First-principles data

According to r2SCAN+U, F7 Li1 Ni1 V1 [C2] has a density of 3.74 g/cm³.
At the r²SCAN level, AgZnVO4 [Cc] shows a formation energy of -1.77 eV per atom.
According to r²SCAN, CsCl-type ruthenium monosilicide [Pm3̄m] has a shear modulus of 119 GPa and a Young's modulus of 313 GPa.
At the GGA-PBEsol level, caesium hydrogen sulphate (CsHSO₄) [P1] shows a computed least direct gap of 5.74 eV.
At the HSE level, N2 Sb2 U3 [I4/mmm] shows a density of 10.63 g/cm³.
At the GGA-PBE level, MnFeGe3 [P3m1] shows a net magnetic moment of 0.00 μB per atom.
According to r²SCAN, GdB9 [P-3m1] has a net magnetic moment of 0.70 μB per atom.
At the r2SCAN+U level, Cr1 O6 Sc1 V2 [R3] shows a volume of 10.4 Å³ per atom.
At the GGA-PBE level, As4 U3 [R3̄m] shows a largest atomic moment of 1.71 μB, a magnetisation of 0.00 T, a size of the spin polarisation at Fermi level of 0.0 % and a lead of parallel spins over the best other order of -26 meV per magnetic atom. As measured, As4 U3 (Th3P4 type, I-43d) has an ordered moment of 1.71 μB (for U) and a saturation moment per atom of 0.733 μB.
According to r²SCAN, Ni1 Re1 V2 [Fm3̄m] has a largest atomic moment of 1.05 μB, a magnetisation of 0.62 T, a size of the spin polarisation at Fermi level of 54 % and a lead of parallel spins over the best other order of 17 meV per magnetic atom.
At the r2SCAN+U level, K2NaMnF6 [I4/mmm] (remark: the magnetic order is undecided) shows a largest atomic moment of 3.29 μB, a magnetisation of 0.33 T and a lead of parallel spins over the best other order of 0.0 meV per magnetic atom.
At the HSE level, molybdic anhydride (MoO₃) [P6₃] shows a net magnetic moment of 0.00 μB per atom.
At the r²SCAN level, Gd3 N6 Nb2 [I4/mmm] shows a net magnetic moment of 0.00 μB per atom.
At the the RPA on the volume (on PBEsol's orbitals) level, Li3 O3 Rh1 [P1] shows a volume by the RPA of 8.89 Å³ per atom.
At the r2SCAN+U level, Fe₂OF₄·2H₂O [Cmce] shows a density of 3.13 g/cm³ and an energy above competing phases of 64 meV/atom.
At the r²SCAN level, Ag1 F3 Rb1 [I4/mcm] shows a volume of 16.5 Å³ per atom. Experiment gives it a volume of 16.94 Å³/atom (diffraction).